crystal & symmetry & functional & volume [Å³ per atom] & measured \\
\hline
VBaF6 & #148 & PET-OMat-S+D3(BJ) (machine-learned potential) & 14.3 & - \\
AgGaTe2 & P-4m2 & N12 & 30.3 & AgGaTe2 (I-42d): volume = 29.51 Å³/atom (diffraction) \\